First-principles data

compound & symmetry & functional & bulk elastic modulus [GPa] & experiment \\
\hline
ZnAgTi & P4/nmm & r²SCAN & 109 & - \\
In$_2$RuNiLa$_6$ & R$\bar{3}$ & r²SCAN & 46 & - \\
Rh$_3$RuSc$_4$ & Pmmm & r²SCAN & 152 & - \\
Mg$_3$Y$_5$ & P4/mmm & r²SCAN & 43 & - \\
AlCu$_2$S$_3$ & Imm2 & r²SCAN & 86 & - \\
CaLaMg4 & F-43m & r²SCAN & 34 & - \\
Pt$_3$RhGe$_4$ & Pm & r²SCAN & 168 & - \\
BiPd$_6$Sb$_2$ & P$\bar{6}$2m & r²SCAN & 128 & - \\
IrAlInO$_6$ & P$\bar{3}$1c & r²SCAN & 183 & - \\
UFe₂P₂ & I4/mmm & r²SCAN & 138 & - \\
ordered Hf$_{0.5}$Ti$_{0.5}$O$_2$ & I4$_1$md & r²SCAN & 228 & Hf0.5Ti0.5O2 (columbite-type (alpha-PbO2), disordered cations, Pbcn): bulk modulus = 147 GPa (ceramic, 300 K, high-pressure x-ray diffraction) \\
orthorhombic CoLa$_2$O$_4$ & - & r2SCAN+U & 135 & - \\
BaCaNiZn & R3m & r2SCAN+rVV10 & 26 & - \\
PtSr$_2$O$_4$ & Pbam & r²SCAN & 112 & - \\
Sc3Ru2Si4 & C2/m & r²SCAN & 135 & - \\
SrCaMg & I4mm & r²SCAN & 19 & - \\